Simulation summary

| compound | symmetry | system | theory | remark | result | experimental value |
|---|---|---|---|---|---|---|
| KSrHfBiO6 | F-43m | +2.25% biaxial strain in the (001) plane | vdW-DF-cx | - | E(ε) − E(0) 14.55 meV/atom; average in-plane normal stress (+ tensile, − compressive) 6.814 GPa | - |
| Sn$_{3}$Cd$_{3}$SeS$_{2}$Te$_{3}$ | Cm, no. 8 | at the lattice parameters of Sn$_{3}$Ge$_{3}$SeS$_{2}$Te$_{3}$ | rev-vdW-DF2 | - | DOS near E$_{F}$ (about ±0.4 eV) 0.131 states/eV per atom | - |
| KLaTi$_{2}$O$_{6}$ | P4/mmm, no. 123 | - | SevenNet-0 (machine-learned potential) | - | enthalpy of formation -3.09 eV atom⁻¹ | - |
| defect chalcopyrite zinc aluminum selenide | - | [001] axis strained uniaxially by -3% | PET-OMat-S (machine-learned potential) | - | mean atomic volume 24.7 Å³/atom | unstrained ZnAl2Se4 (I-4): volume 23.58 Å³/atom (diffraction) |
| SnWO5 | Pm | - | DFT (PBE) | - | computed direct band gap 1.293 eV | - |
| K$_{2}$TaSbO$_{6}$ | P4/mmm, no. 123 | - | PET-MAD-S 1.6 (machine-learned potential) | - | mean atomic volume 12.6 Å³/atom | - |
| Hf$_{2}$ZrSiO$_{8}$ | I-4m2, no. 119 | - | LAK | - | enthalpy of formation -3.52 eV atom⁻¹ | - |
| InAlPAs | P3m1, no. 156 | - | HSE06 hybrid DFT | - | computed direct band gap 1.536 eV | - |
| MgVAsO$_{6}$ | Cm, no. 8 | - | DFT (PBEsol) | - | mean atomic volume 12.4 Å³/atom | - |
| LiCuTi$_{4}$S$_{8}$ | F-43m, no. 216 | [111] axis strained uniaxially by -1% | WC | doubtful | DOS near E$_{F}$ (about ±0.4 eV) 0.484 states/eV per atom | - |
| In3GaSe3S | P3m1 | - | PBE+D2 | doubtful: it includes the strain energy of another functional's geometry | enthalpy of formation -0.38 eV atom⁻¹ | - |
| gamma-titanium monoaluminide | - | biaxially strained by +1.2% in the (100) plane | MEAM (force field) | - | softest optical mode frequency at q = 0 (negative if unstable) 223.9 cm^-1 | - |